Calculated properties

When BiI3 (R-3) is measured, the volume is 42.23 Å³/atom (diffraction). DFT (PBE) gives bismuth iodide [P4$_{2}$2$_{1}$2, no. 94] a mean atomic volume of 42.2 Å^3/atom.
r²SCAN+rVV10 predicts that Li$_{3}$Cr$_{2}$MoO$_{6}$ [C2/m, no. 12] has a mean atomic volume of 8.9 Å^3/atom.
In experiments on Sr2CuWO6 (I4/m), the volume is 12.32 Å³/atom (diffraction). HSE06 hybrid DFT gives strontium copper tungstate [I4/m, no. 87] a mean atomic volume of 12.4 Å^3/atom.
DFT (PBE) predicts that potassium hexafluorotantalate [Cmcm, no. 63] has a mean atomic volume of 27.6 Å^3/atom.
HSE06 hybrid DFT gives Ba$_{4}$Fe$_{3}$HfO$_{12}$ [Cm, no. 8] a mean atomic volume of 13.0 Å^3/atom.
In experiments on RbLiO (Pnma), the volume is 17.11 Å³/atom (diffraction). DFT (PBE) predicts that RbLiO [Pnma, no. 62] has a mean atomic volume of 17.8 Å^3/atom.
r²SCAN+D4 predicts that LiGeI$_{3}$ [Cm, no. 8] has a mean atomic volume of 38.2 Å^3/atom.
Experiment gives HoB2C2 (P4/mbm) a volume of 10.09 Å³/atom (diffraction). DFT (PBE) gives HoB2C2 [P4/mbm] a mean atomic volume of 10.1 Å^3/atom.
r²SCAN+rVV10 gives Sr$_{2}$CaBr$_{6}$ [Pnma, no. 62] a mean atomic volume of 32.7 Å^3/atom.
r2SCAN meta-GGA gives BaTa2O3(AsO4)2 [R-3m] a mean atomic volume of 15.6 Å^3/atom.
HSE06 hybrid DFT predicts that magnesium selenate [Cmcm, no. 63] has a mean atomic volume of 12.3 Å^3/atom.
r²SCAN+rVV10 predicts that CsK$_{5}$Te$_{3}$ [P3m1, no. 156] has a mean atomic volume of 47.1 Å^3/atom.
r²SCAN+U gives MnFeRe2O8 [Cm] a mean atomic volume of 11.0 Å^3/atom.
r2SCAN meta-GGA gives YRuSi [P4/nmm, no. 129] (NM calculation) a mean atomic volume of 19.2 Å^3/atom.
r²SCAN+U predicts that Ac$_{2}$CuFeO$_{6}$ [R-3, no. 148] has a mean atomic volume of 12.3 Å^3/atom.
HSE06 hybrid DFT predicts that RbBiW$_{2}$O$_{8}$ [P-3m1, no. 164] has a mean atomic volume of 21.3 Å^3/atom.